{"formula": "Cd4SSe3", "sg": "No. 8", "case": "(0 1 0) surface plane, d_slab = 10.6 Å", "xc": "HSE", "computed minimum direct band gap [eV]": 2.424}
{"formula": "cotunnite-type barium bromide", "xc": "r²SCAN", "computed minimum direct band gap [eV]": 4.804}
{"formula": "4H-cadmium iodide", "sg": "No. 186", "case": "isolated sheet, layer count 1", "xc": "DFT-LDA", "computed minimum direct band gap [eV]": 2.566, "measured": "CdI2 (P63mc): smallest direct gap 3.8 eV (at an unstated temperature, by optical reflectivity, on a single crystal)"}
{"formula": "WMoS3Te", "sg": "No. 31", "case": "isolated sheet, layer count 1", "xc": "HSE06@PBE", "computed minimum direct band gap [eV]": 2.234}